Computed values

Formula  Symmetry  Case  Functional  Average volume per atom [Å³ per atom]  observed
ordered Mg₀.₇₅Zn₀.₂₅O  Cmmm, No. 65  -  RPBE  10.2  -
ordered ZnS₀.₆Se₀.₂Te₀.₂  Imm2, No. 44  -  DFT (LDA)  20.9  -
LaAuSb₂  P4/nmm, No. 129  -  DFT-PBEsol  25.3  volume = 25.66 Å³/atom (diffraction)
Ba2RuSnO6  Fm-3m  -  SevenNet-0 (machine-learned potential)  14.2  -
Y₃NiAlS₇  P6₃, No. 173  ferromagnetic  DFT-PBE  20.4  -
ordered In₀.₇₅Al₀.₂₅N  Pm, No. 6  (100)-plane biaxial strain: +1.5%  GFN1-xTB (tight binding)  16.3  -
Mo₃Mn₃Pt₂  P6̄m2, No. 187  under uniaxial strain of +2.4% in the [11̄00] direction  DFT-PBEsol  13.6  -
CsB2C6  Amm2  -0.8% uniaxial strain along [010]  DFT-PBE  15.6  -